Computed values

hybrid DFT (HSE06) gives βII-lithium iron orthosilicate a V/N of 10.3 Å³ per atom. In the lab, it shows a volume of 10.44 Å³/atom (diffraction).

DFT (r2SCAN) predicts that trigonal Nb5S8 [P312] has a V/N of 18.9 Å³ per atom.

hybrid DFT (HSE06) predicts that triclinic NbCr7Cs24O28 [P1] has a V/N of 24.2 Å³ per atom.

DFT (r2SCAN) predicts that Aurivillius-phase strontium bismuth tantalum oxide [Cmc2_1] has a V/N of 13.8 Å³ per atom. In experiments on it, the volume is 14.20 Å³/atom (diffraction).

r2SCAN+rVV10 gives Ta2S3 [P21/m] a V/N of 17.5 Å³ per atom.

B3LYP gives rutile tin(IV) oxide a V/N of 12.4 Å³ per atom. When it is measured, the volume is 11.92 Å³/atom (diffraction).

DFT (r2SCAN) gives Bi2FeGaO6 [P1] a V/N of 13.3 Å³ per atom.

DFT (r2SCAN) predicts that gamma-Ca2SiO4 [Pnma] has a V/N of 13.7 Å³ per atom. Experimentally, it has a volume of 13.72 Å³/atom (diffraction).

hybrid DFT (HSE06) predicts that orthorhombic Zn3K2SiP4 [Ibam] has a V/N of 22.1 Å³ per atom.

DFT (r2SCAN) gives MgPd6Sb [P4/mmm] a V/N of 15.7 Å³ per atom.

r2SCAN0 gives BaAl2O4 [P6322] a V/N of 14.7 Å³ per atom. Experiment gives BaAl2O4 (P6322) a volume of 14.82 Å³/atom (diffraction).

r2SCAN+rVV10 predicts that rhombohedral Ba3NaSbO6 [R-3c] has a V/N of 16.4 Å³ per atom.

HSEsol gives tetragonal Cd7SrRb24I40 [I-4m2] a V/N of 44.0 Å³ per atom.

r2SCANh predicts that tetragonal Be2TeS [I-42d] has a V/N of 18.1 Å³ per atom.

DFT (r2SCAN) gives monoclinic Pa3AuLi12Se16 [C2] a V/N of 21.7 Å³ per atom.

DFT (r2SCAN) predicts that trigonal Cd2SrAs2 [P-3m1] has a V/N of 25.9 Å³ per atom.

r2SCAN+rVV10 predicts that tetragonal Sc2Sb [P4/nmm] has a V/N of 23.0 Å³ per atom. In experiments on it, the volume is 23.09 Å³/atom (293 K, diffraction).

hybrid DFT (HSE06) gives Ag2HgSnSeS3 [Pc] a V/N of 25.8 Å³ per atom.

DFT (r2SCAN) predicts that monoclinic W2CuHoO8 [P2/c] has a V/N of 12.1 Å³ per atom. In the lab, it shows a volume of 12.17 Å³/atom (diffraction).

optB86b-vdW gives trigonal Ta2CuS4 [P3m1] a V/N of 17.6 Å³ per atom.

DFT (r2SCAN) gives MgZr2N [R-3m] a V/N of 18.0 Å³ per atom.

DFT (r2SCAN) gives orthorhombic Mo3Sc2Si4 [Pnma] a V/N of 15.5 Å³ per atom.

DFT (r2SCAN) predicts that tetragonal Ni4DyAs2 [P4_2/mnm] has a V/N of 13.8 Å³ per atom.

DFT (PBEsol) predicts that orthorhombic In2Ti5O2 [Imma] has a V/N of 15.4 Å³ per atom.

hybrid DFT (HSE06) predicts that orthorhombic silicon monoselenide (SiSe) [Cmc2_1] has a V/N of 27.3 Å³ per atom.

r2SCAN+rVV10 gives hexagonal MgSc2O [P6_3/mmc] a V/N of 17.3 Å³ per atom.

DFT (r2SCAN) predicts that hexagonal Cu2MgCe [P6_3/mmc] has a V/N of 19.7 Å³ per atom.

DFT (r2SCAN) gives monoclinic Al3Ag6Mg [P2_1/m] a V/N of 16.7 Å³ per atom.

r2SCAN+U gives Cu2O(SO4) [C2/m] a V/N of 11.9 Å³ per atom. Measurements on it find a volume of 11.94 Å³/atom (diffraction).

r2SCAN+rVV10 gives monocalcium silicate-walstromite a V/N of 12.3 Å³ per atom. As measured, it has a volume of 13.36 Å³/atom (diffraction).

DFT (r2SCAN) gives hexagonal Tc3MoLu2 [P6_3/mmc] a V/N of 18.0 Å³ per atom.

hybrid DFT (HSE06) predicts that α-MgLiP has a V/N of 17.8 Å³ per atom.